Q: What does PBEsol give for HfScAl (space group P6_3/mmc, #194)?
A: The mean atomic volume is 20 Å3/atom.

Task: estimate the PBEsol result for Sc3Ga2Al3P8 (space group Cmm2, #35) (+1.6% biaxial strain in the (001) plane).
Answer: mean atomic volume 22 Å3/atom

Q: What does HSE06+D3(BJ) give for C6H4FN3 (space group Fdd2)?
A: The mean atomic volume is 11 Å3/atom.

Q: What does r2SCAN give for Pt2PdTeSe5 (space group Cm, #8) (remark: doubtful: it relaxed to a cell whose proportions differ from the given one's by over 8%)?
A: The mean atomic volume is 22 Å3/atom.

Q: What does optPBE-vdW give for In8NAs7 (space group R3, #146)?
A: The mean atomic volume is 26 Å3/atom.

Q: What does r2SCAN give for cotunnite HfO2 (space group Pnma, #62) (-1% uniaxial strain along [010])?
A: The mean atomic volume is 10 Å3/atom.
In the lab, unstrained HfO2 (P21/c) shows a volume of 11.53 Å³/atom (diffraction).

Task: estimate the LDA result for ZnCoSe2 (space group P-4m2, #115).
Answer: mean atomic volume 18 Å3/atom

Task: estimate the rSCAN result for fluorite-type CoSi2 (space group Fm-3m, #225).
Answer: mean atomic volume 13 Å3/atom
As measured, it has a volume of 12.87 Å³/atom (diffraction).